r²SCAN+rVV10 predicts that Sb3S4I [P21/m] (no spin) has a formation energy of -0.3 eV per atom.
GGA-PBE gives cubic LuPt2 [#227] a formation energy of -1.1 eV per atom.
r²SCAN gives trigonal Si4P3H7 [#157] a formation energy of -0.1 eV per atom.
r²SCAN+rVV10 gives monoclinic Tl2Cd3Te4 [#15] a formation energy of -0.4 eV per atom.
r²SCAN gives hexagonal Li3Mn3GeAs2 [#189] a formation energy of -0.5 eV per atom.
r²SCAN+D4 predicts that tetragonal Li2IrH7 [#111] has a formation energy of -0.3 eV per atom.
Experiment gives Ta3N5 (Cmcm) a formation enthalpy of -849.8 kJ/mol, or -1.101 eV/atom (powder, high-temperature oxide melt drop solution calorimetry). r²SCAN gives orthorhombic tritantalum pentanitride a formation energy of -1.3 eV per atom.
r²SCAN+rVV10 gives trigonal K2OsF6 [#164] a formation energy of -2.5 eV per atom.
r²SCAN predicts that NiV2O6 [P21/c] has a formation energy of -2.2 eV per atom.
r²SCAN+U gives monoclinic NiCoF6 [#15] a formation energy of -1.9 eV per atom.
GGA-PBE predicts that monoclinic SrCa2Br6 [#12] has a formation energy of -2.1 eV per atom.
r²SCAN+rVV10 gives hexagonal LiEuF3 [#194] a formation energy of -3.7 eV per atom.
r²SCAN predicts that tetragonal Hf3Os2Pt7 [#123] has a formation energy of -0.9 eV per atom.
r²SCAN predicts that tetragonal KIrIn5 [#123] has a formation energy of -0.2 eV per atom.
r²SCAN predicts that YCuTe2 [R3m] has a formation energy of -1.1 eV per atom.
When NaReO4 (I41/a) is measured, the formation enthalpy is -1043.5 kJ/mol. r²SCAN gives scheelite-type sodium rhenate(VII) a formation energy of -2.0 eV per atom.
r²SCAN gives rhombohedral LaMgCu2 [#166] a formation energy of -0.2 eV per atom.
r²SCAN+rVV10 gives monoclinic Rb7Br9 [#10] a formation energy of -1.7 eV per atom.
r²SCAN predicts that trigonal Cs15Fe2O3 [#150] has a formation energy of -0.5 eV per atom.
r²SCAN gives trigonal Co2CuBe3 [#164] a formation energy of -0.2 eV per atom.
r²SCAN+rVV10 gives cubic LiReMn2H6 [#225] a formation energy of -0.1 eV per atom.
r²SCAN predicts that rhombohedral Cs2BaGe4 [#160] has a formation energy of -0.4 eV per atom.
r²SCAN predicts that cubic LaCu3Ga4O12 [#204] has a formation energy of -1.8 eV per atom.
r²SCAN gives hexagonal RuRh3B4 [#187] a formation energy of -0.4 eV per atom.